DFT results

Crystal; Space group; System; Functional; Remark; Result; measured
VF2; P42/mnm; +0.5% biaxial strain in the (001) plane; DFT (PBE); -; "harmonic average of the effective mass of holes over crystal directions 3.345 m0; largest local spin magnetic moment μ_spin 2.699 Bohr magnetons; strain energy per atom 0.089 meV per atom; half-trace of the in-plane stress tensor (compression negative) 0.675 GPa"; -
In2AlP3; I-4m2; -; DFT (PBE); without LO-TO splitting; top zone-centre optical mode 397 cm^-1; -
Sr2MgMoO6; I4/m; -; DFT (PBEsol); -; calculated bandgap 2.3 eV; band gap 2.7 eV (powder, diffuse reflectance)
ordered Hg0.5Zn0.5Se; P3m1, No. 156; -; DFT (LDA); -; lowest optical-branch frequency at the BZ center (negative for an imaginary mode) 28.73 cm^-1; -
In2STe2; R-3m, No. 166; -; PBE+D3(BJ); without LO-TO splitting; top zone-centre optical mode 183 cm^-1; -
MoSi4Ti2Zr; Pm, No. 6; uniaxial strain ∥ [100]: +3.6%; DFT (r2SCAN); -; near-Fermi-level density of states (DOS, window half-width ≈ 0.2 eV) 0.497 states/eV per atom; -
HfO6RuSr2; I4/m, No. 87; -; DFT (PBEsol); -; "near-Fermi-level density of states (DOS, window half-width ≈ 0.4 eV) 0.301 states/eV per atom; near-E_F spin polarization -67.28 %; largest local spin magnetic moment μ_spin 1.079 Bohr magnetons"; -
FeLa2O6Sc; R-3, No. 148; uniaxial strain ∥ [0001]: +1.5%; DFT (PBE); doubtful: the run may have ended in a false, metastable or unconverged electronic or spin state; strain averaged over the two transverse directions -0.430 %; -